First-principles data

crystal, space group, method, volume per atom [Å³/atom], measured
rhombohedral C₂KN₃, "R3, #146", r2SCAN+rVV10, 12.7, C2KN3 (P21/c): volume = 15.18 Å³/atom (diffraction)